DFT results

DFT (LDA) predicts that the (001) fcc Ag surface (16.0 Å slab) has a theoretical band gap of 0.00 eV. Experimentally, bulk Ag (Fm-3m) has a band gap of 0 eV (a metal, no gap). HSE06+D3(BJ) gives the (10-10) surface of wurtzite InAs (P63mc) (14.9 Å film) a theoretical band gap of 1.03 eV. As measured, InAs (wurtzite, P63mc) has a band gap of 0.48 eV (nanostructure, 10 K, polarized photocurrent spectroscopy). PBE+D3(BJ) gives the (100) BiSbSe3 surface (Pnma) (11.6 Å slab) a theoretical band gap of 0.97 eV. LAK gives the (110) zincblende BP surface (9.6 Å slab) a theoretical band gap of 0.96 eV. In experiments on bulk BP (F-43m), the band gap is 2.0 eV (300 K).